{"compound": "Cu2Se (dicopper selenide)", "space_group": "C2/m", "method": "HSE06+D3(BJ)", "calculated band gap Eg [eV]": 0.00, "measured": "Cu2Se (α, Fm-3m): band gap 1.25 eV"}
{"compound": "LiScNiSn", "space_group": "F-43m", "method": "mBEEF", "average volume per atom [Å3/atom]": 15.4}
{"compound": "KMgPCl6", "space_group": "P312", "system": "+3.6% biaxial strain in the (10-10) plane", "method": "PBEsol0", "calculated band gap Eg [eV]": 4.82}
{"compound": "ordered Mg0.5Zn0.5Te", "space_group": "P-4m2", "system": "(1+1) SL", "method": "PBEsol", "direction-averaged lattice contribution to the thermal conductivity at 300 K [W/m-K]": 9.937, "κ_lat ⊥ c at 300 K [W/m-K]": 10.76, "κL along the c axis at 300 K [W/m-K]": 8.286, "average κL at 300 K (isotopically pure) [W/m-K]": 10.27}
{"compound": "CrB-type niobium monoboride", "space_group": "Cmcm", "system": "+1.6% isotropic strain within the (001) plane", "method": "r2SCAN+D3(BJ)", "average volume per atom [Å3/atom]": 11.5, "measured": "unstrained NbB (Cmcm): volume 11.39 Å³/atom (diffraction)"}
{"compound": "TiVW", "space_group": "I4mm", "method": "SevenNet-l3i5 (machine-learned potential)", "average volume per atom [Å3/atom]": 15.3}
{"compound": "Ta2W5", "space_group": "R-3m", "method": "EAM (force field)", "remark": "without LO-TO splitting", "highest-frequency Γ mode without LO–TO splitting [cm^-1]": 193}
{"compound": "RbO2Cl", "space_group": "Cmcm", "system": "+0.5% isotropic strain within the (001) plane", "method": "r2SCAN+D4", "remark": "without LO-TO splitting", "highest-frequency Γ mode without LO–TO splitting [cm^-1]": 830}
{"compound": "La2AsTe", "space_group": "C2/m", "method": "r2SCAN", "electronic density of states near the Fermi level (within about 0.4 eV) [states/eV per atom]": 0.430}
{"compound": "MgYAu2Cd2", "space_group": "P-3m1", "system": "+1.5% isotropic strain within the (0001) plane", "method": "r2SCAN", "electronic density of states near the Fermi level (within about 0.2 eV) [states/eV per atom]": 0.455, "E(ε) − E(0) [meV per atom]": 5.691, "average of the two in-plane principal stresses (tension taken as positive) [GPa]": 2.823}
{"compound": "Gd3ScO", "space_group": "Pm-3m", "method": "AM05+U", "remark": "not the ground state", "calculated band gap Eg [eV]": 0.00}
{"compound": "WTa3", "space_group": "Immm", "method": "rev-vdW-DF2", "calculated band gap Eg [eV]": 0.00}
{"compound": "NbAs2 (niobium diarsenide)", "space_group": "C2/m", "method": "r2SCANh+SOC", "remark": "doubtful", "calculated direct gap Eg,dir [eV]": 0.422}
{"compound": "ScAuZnAl", "space_group": "F-43m", "method": "HSE06", "calculated band gap Eg [eV]": 0.00}
{"compound": "AuPd2Zn", "space_group": "P4/mmm", "method": "rMS-RPBEl", "electronic density of states near the Fermi level (within about 0.2 eV) [states/eV per atom]": 0.518}
{"compound": "VNb3", "space_group": "P4/mmm", "method": "MACE-MPA-0 (machine-learned potential)", "lowest ω_opt(Γ) (< 0 if imaginary) [cm^-1]": 137.7}
{"compound": "Bi2GaO4F", "space_group": "C2/m", "method": "TASK", "calculated band gap Eg [eV]": 3.55}
{"compound": "RaBaSe2", "space_group": "R-3m", "method": "r2SCAN+SOC", "hole effective mass mh* harmonically averaged over directions [m0]": 0.493}
{"compound": "Cu2CdGeSeSTe2", "space_group": "Cm", "method": "r2SCAN", "remark": "doubtful: the gap is so narrow that the bands may be crossed or inverted", "calculated band gap Eg [eV]": 0.12}
{"compound": "Hf3GeO8", "space_group": "Immm", "method": "DD-r2SCANH", "calculated direct gap Eg,dir [eV]": 4.971}
{"compound": "HgAlTeI", "space_group": "P3m1", "method": "BEEF-vdW", "calculated direct gap Eg,dir [eV]": 1.741}
{"compound": "MgLaCuP2", "space_group": "P3m1", "method": "PBEsol", "me* [m0]": 0.47}
{"compound": "ZrTi2Se6", "space_group": "R-3", "system": "+3% isotropic strain within the (0001) plane", "method": "r2SCAN+D3(BJ)", "length of lattice vector a [Å]": 6.472, "unit-cell parameter c [Å]": 17.92, "density ρ [g cm⁻³]": 5.064, "mean nearest-neighbour (NN) spacing [Å]": 2.596, "minimum first-shell coordination distance d_min of Se [Å]": 2.585, "maximum first-shell Se–neighbour separation r_max [Å]": 2.690}
{"compound": "HfNH", "space_group": "F-43m", "method": "r2SCAN", "remark": "without LO-TO splitting", "highest-frequency Γ mode without LO–TO splitting [cm^-1]": 1205}
{"compound": "PbGeSi3", "space_group": "R3m", "method": "PBEsol", "average volume per atom [Å3/atom]": 23.9}
{"compound": "La6Te4SO", "space_group": "C2/m", "system": "pressure: 8 GPa", "method": "MS-PBEl", "average volume per atom [Å3/atom]": 26.3}
{"compound": "BaYBS4", "space_group": "C2/m", "method": "SevenNet-0 (machine-learned potential)", "remark": "without LO-TO splitting", "highest-frequency Γ mode without LO–TO splitting [cm^-1]": 783}
{"compound": "CrB-type scandium monosilicide", "system": "-2% uniaxial deformation along [010]", "method": "PBEsol", "calculated band gap Eg [eV]": 0.00, "measured": "unstrained ScSi (Cmcm): band gap 0 eV (metallic, no gap)"}
{"compound": "cristobalite-type PNO", "space_group": "I212121", "method": "HSE06", "calculated band gap Eg [eV]": 6.87}
{"compound": "PbRuTeO6", "space_group": "P312", "system": "pressure: 10 GPa", "method": "vdW-DF2", "lowest ω_opt(Γ) (< 0 if imaginary) [cm^-1]": 85.73}
{"compound": "TaRhNi4", "space_group": "F-43m", "system": "-0.75% isotropic strain within the (001) plane", "method": "r2SCAN", "remark": "without LO-TO splitting", "highest-frequency Γ mode without LO–TO splitting [cm^-1]": 441}
{"compound": "face-centered cubic metallic rhodium", "method": "GFN1-xTB (tight binding)", "average volume per atom [Å3/atom]": 14.2, "measured": "volume 13.75 Å³/atom (diffraction)"}